Calculated properties

In the lab, W (Im-3m) shows a volume of 15.85 Å³/atom (298 K, diffraction). Calculations on bcc W with PBE yield an average volume per atom of 16.0 Å^3/atom.
With LDA, we obtain for orthorhombic Nb₂Se₅ [Pbam] (remark: doubtful: it includes the strain energy of another functional's geometry) a formation enthalpy of -0.35 eV/atom.
Calculations on Al4As3Sb [Pmm2] with PBE yield an average volume per atom of 25.1 Å^3/atom.
Calculations on TiNi4As2 [P42/mnm] with MACE-MPA-0 (machine-learned potential) yield an average volume per atom of 13.1 Å^3/atom.
Calculations on rhombohedral F₄NaY [R3̄m] with PBEsol (remark: without LO-TO splitting) yield an ω_max(Γ) of 451 cm^-1.
In experiments on BAs (cubic, F-43m), the band gap is 1.81 eV. With r2SCAN+rVV10, we obtain for wurtzite BAs [P63mc] a calculated energy band gap of 1.29 eV.
Calculations on trigonal Ge₃Si [P3m1] with GFN1-xTB (tight binding) yield an average volume per atom of 23.7 Å^3/atom.
Calculations on tetragonal Ag₂AlGaSe₄ [I4̄] with PBE yield a CBM effective mass of 0.09 m0.
In experiments on AlN (Fm-3m), the bulk modulus is 295 GPa (powder, diamond anvil cell equation of state). Calculations on B1 AlN with PBE+rVV10L yield a B0 of 255 GPa.
With PBE+D3(BJ), we obtain for orthorhombic CdO₂Sn [Imma] a calculated energy band gap of 0.59 eV.
With HSE06@PBE, we obtain for Sn4Ge4Se7Te [Pm] (+3% uniaxial strain along [100], other dimensions held) a calculated energy band gap of 1.19 eV.
Calculations on tetragonal Al₂CoIr [P4/mmm] (+2.4% uniaxial strain along [100]) with PBEsol yield an average volume per atom of 12.5 Å^3/atom.
With B3LYP, we obtain for tetragonal Au₅Cl₄H [I4/mmm] (at 4.5 GPa) a calculated Eg^dir of 1.407 eV.
With rSCAN, we obtain for tetragonal Co₃Mn₃Sn₂ [P4̄m2] (-2.4% biaxial strain in the (001) plane) a D(E) averaged from about 0.2 eV below to about 0.2 eV above EF of 0.557 states/eV per atom, an electron spin polarization in an energy window around EF of -19.38 % and a highest spin moment of any atom of 3.400 μ_B.
With r2SCAN, we obtain for monoclinic Al₃GaN₄ [Cm] (+0.5% biaxial strain in the (001) plane) a hole eff. mass (directional harmonic avg.) of 0.713 m0.
With PBEsol, we obtain for tetragonal Hf₂MoN₄Ti [P4mm] (at 9 GPa) a D(E) averaged from about 0.2 eV below to about 0.2 eV above EF of 0.466 states/eV per atom.
With MS2, we obtain for a two-dimensional crystal of BrCrS (+2.4% uniaxial strain in its plane, at right angles to a shortest lattice vector, other dimensions held) a highest spin moment of any atom of 2.763 μ_B.
With MACE-MPA-0 (machine-learned potential), we obtain for In4AlP2Sb3 [Imm2] a formation enthalpy of -0.16 eV/atom.
With revPBE, we obtain for trigonal BrNNi₂ [P3m1] a D(E) averaged from about 0.2 eV below to about 0.2 eV above EF of 1.033 states/eV per atom.
As measured, Al3Ni5 (Cmmm) has a density of 6.7 g/cm³. Calculations on orthorhombic Al₃Ni₅ [Cmmm] with PBEsol yield a cell parameter a of 6.581 Å, a lattice constant b of 7.389 Å, a cell parameter along the c axis of 3.722 Å, a volumetric mass density of 6.870 g/cm3, a mean NN distance of 2.427 Å and a minimum distance from Ni to its nearest neighbors of 2.374 Å.
Calculations on tetragonal Co₃Fe₇NiPd₃ [P4mm] (+3.6% biaxial strain in the (001) plane) with MACE-MPA-0 (machine-learned potential) yield a strain-induced change in total energy of 9.257 meV atom⁻¹ and a ⟨σ∥⟩ (tension positive) of 3.298 GPa.
In experiments on Si2Ti (Fddd), a = 4.8, b = 8.27, c = 8.55 Å (quoted from Rosenkranz and Frommeyer, on the paper's own axes). In experiments on Si2Ti (orthorhombic, Fddd) at ambient pressure, the density is 3.9 g/cm³. Calculations on C54 Si₂Ti [Fddd] (at 4 GPa) with PBEsol yield a cell parameter a of 4.716 Å, a lattice constant b of 8.089 Å, a cell parameter along the c axis of 8.454 Å, a volumetric mass density of 4.285 g/cm3, a mean NN distance of 2.506 Å and a minimum distance from Si to its nearest neighbors of 2.500 Å.
Calculations on orthorhombic GaIn₂N₃ [Cmc2₁] with PET-OMat-S+D3(BJ) (machine-learned potential) yield an average volume per atom of 14.2 Å^3/atom.
With PBEsol, we obtain for monoclinic Ge₃O₈Sn [P2] (+1% uniaxial strain along [001]) a cell parameter a of 4.427 Å, a lattice constant b of 5.431 Å, a cell parameter along the c axis of 4.961 Å, a volumetric mass density of 6.470 g/cm3, a mean NN distance of 1.890 Å and a minimum distance from O to its nearest neighbors of 1.860 Å.